Simulation summary

PBE run on holmium nickel cadmium phosphide (Ho2Ni7CdP3) (space group I-4m2) finished: volume = 14 Å³ per atom
r2SCAN run on niobium tungsten vanadium oxide (Nb2WVO8) (space group Cmm2), -1.5% biaxial strain in the (001) plane finished: net magnetic moment = 0.2 μB per atom
r2SCAN run on zincblende BSb (remark: without LO-TO splitting) finished: highest zone-center phonon frequency = 598 cm⁻¹
PET-OMAD-S (machine-learned potential) run on rocksalt LaP, -1.5% biaxial strain in the (001) plane finished: lowest optical phonon at the zone centre (negative if imaginary) = 124.6 cm⁻¹
PBE run on In (space group P6/mmm) finished: volume = 28 Å³ per atom [experimental value: In (I4/mmm): volume = 25.49 Å³/atom (diffraction)]
rSCAN run on hafnium titanium niobium nitride (Hf2TiNbN4) (space group Pmn21), -1% biaxial strain in the (001) plane finished: density of states within about 0.4 eV of the Fermi level = 0.333 states/eV per atom, energy relative to the unstrained cell = 4.691 meV/atom, mean in-plane stress, positive in tension = -6.740 GPa
PET-OMat-S+D3(BJ) (machine-learned potential) run on W2Mo2S3Se5 (space group P3m1), +1.5% biaxial strain in the (0001) plane, other dimensions held finished: energy relative to the unstrained cell = 6.429 meV/atom, mean in-plane stress, positive in tension = 3.522 GPa
SCAN run on Al4SbAs3 (space group P-43m) finished: volume = 24 Å³ per atom
PBE run on Fe-Ni compound Fe3Ni2 (space group I4/mmm) (remark: doubtful: it includes the strain energy of another functional's geometry) finished: formation energy = 0.1 eV per atom
r2SCAN+D4 run on indium gallium sulfide (InGaS2) (space group R3m), -1% biaxial strain in the (0001) plane finished: calculated band gap = 1.6 eV
WC run on MgNi2O4 (space group Fd-3m) finished: net magnetic moment = 0.3 μB per atom
PBE run on Ca3SrS (space group Pm-3m) finished: formation energy = -0.7 eV per atom
PBE+U run on PbCr3Sn4O12 (space group Im-3) finished: volume = 12 Å³ per atom
MACE-MPA-0+D3(BJ) (machine-learned potential) run on HfSn3S8, sheet, -1% biaxial strain in its plane finished: energy relative to the unstrained cell = 2.585 meV/atom, mean in-plane stress, positive in tension = -1.081 N/m
PBEsol run on potassium nickel oxide (K2NiO2) (space group I4/mmm), -3.6% biaxial strain in the (001) plane finished: largest spin moment on one atom = 1.204 μB, energy relative to the unstrained cell = 10.59 meV/atom, mean in-plane stress, positive in tension = -2.442 GPa
r2SCAN+D3(BJ) run on Sn2Ti2S5Se3 (space group Pm), -2.4% uniaxial strain along [100], other dimensions held finished: mean distance to the nearest neighbour = 2.492 Å, shortest distance from Sn to its first shell of neighbours = 2.534 Å, longest distance from Sn to its first shell of neighbours = 2.648 Å
PET-OMat-S (machine-learned potential) run on anti-CdI2-type Ti2O (space group P-3m1), at 6 GPa finished: volume = 12 Å³ per atom
PBE run on calcium mercury germanide (Ca2Hg3Ge) (space group R-3m), +3% uniaxial strain along [11-20] finished: mean transverse strain = -1.046 %
WC run on Sn3SiGe4 (space group Cm) finished: volume = 27 Å³ per atom
LDA run on beta-Sn3N4 finished: volume = 16 Å³ per atom
PBE+rVV10L run on InAuAsCl (space group P3m1) (remark: doubtful: it includes the strain energy of another functional's geometry) finished: formation energy = -0.2 eV per atom
vdW-DF-C09 run on VMo3Se4Te4 (space group Cm), +1% uniaxial strain along [100] finished: density of states within about 0.4 eV of the Fermi level = 0.465 states/eV per atom
PBEsol run on Li-Pb-In compound Li2PbIn (space group Fm-3m) finished: volume = 20 Å³ per atom
r2SCAN+SOC run on NaSbO3 (space group P4/mbm), at 8 GPa finished: calculated band gap = 2.2 eV [experimental value: NaSbO3 (ilmenite, R-3) at ambient pressure: band gap = 3.6 eV]